Crystal & Symmetry & System & Method & Result & measured \\
\hline
IrFe3Ba2As4 & P4/nmm, #129 & - & DFT (r2SCAN) & enthalpy of formation -0.70 eV/atom & - \\
Si2Se3 & R-3, #148 & - & r²SCAN+rVV10 & calculated density 3.44 g/cm^3; energy above the convex hull of competing phases 11 meV atom⁻¹; atomisation energy per atom 3.99 eV/atom & - \\
HgCd2TeSe2 & Imm2 & - & DFT (r2SCAN) & magnetic moment per atom 0.00 μB/atom & - \\
Zr3GeO8 & I-42m, #121 & (0 0 1) slab & DFT (r2SCAN) & surface formation energy 1.34 J m⁻² & - \\
Mn2CrCa2P2O2 & I4/mmm, #139 & - & DFT (r2SCAN) & calculated density 4.17 g/cm^3; energy above the convex hull of competing phases 1 meV atom⁻¹; atomisation energy per atom 4.69 eV/atom & - \\
CrAlO2 & R-3m, #166 & - & DFT (r2SCAN) & K0 178 GPa & - \\
Y2Ge & Cmcm & - & DFT (r2SCAN) & calculated E_gap 0.00 eV & - \\
AlLaSi2 & P-3m1, #164 & - & the RPA on the volume (on r²SCAN's orbitals) & equilibrium volume V0 within the random phase approximation (RPA) 21.55 Å³/atom & volume 21.80 Å³/atom (diffraction) \\
ZnCuIr2MgY & Cm, #8 & - & DFT (r2SCAN) & enthalpy of formation -0.54 eV/atom & - \\
Th3LiSbO5 & P4/nmm, #129 & (1 0 2) slab & DFT (r2SCAN) & surface formation energy 1.10 J m⁻² & - \\
LaMgTiN3 & Cmcm & - & DFT (r2SCAN) & magnetic moment per atom 0.00 μB/atom & - \\
U2BaCs2O7 & I4/mmm, #139 & - & r²SCAN+U & shear modulus μ 34 GPa; elastic modulus (E) 88 GPa & - \\
CoMgSb6 & C2/c, #15 & - & r²SCAN+rVV10 & magnetic moment per atom 0.00 μB/atom & - \\
Na2CsSbSe4 & I-42m, #121 & - & r²SCAN+rVV10 & calculated density 3.89 g/cm^3; energy above the convex hull of competing phases 9 meV atom⁻¹; atomisation energy per atom 3.02 eV/atom & - \\
Fe2SiO3Se & I4/mmm & - & r²SCAN+rVV10 & calculated density 3.81 g/cm^3; energy above the convex hull of competing phases 120 meV atom⁻¹; atomisation energy per atom 5.42 eV/atom & - \\
GeV3OS4 & Pbam, #55 & - & r²SCAN+rVV10 & largest site-resolved magnetic moment 2.03 μB; magnetization 0.00 T; abs(P(EF)) 0.00 %; energetic preference for ferromagnetism over the lowest-lying alternative ordering -29 meV per magnetic atom & - \\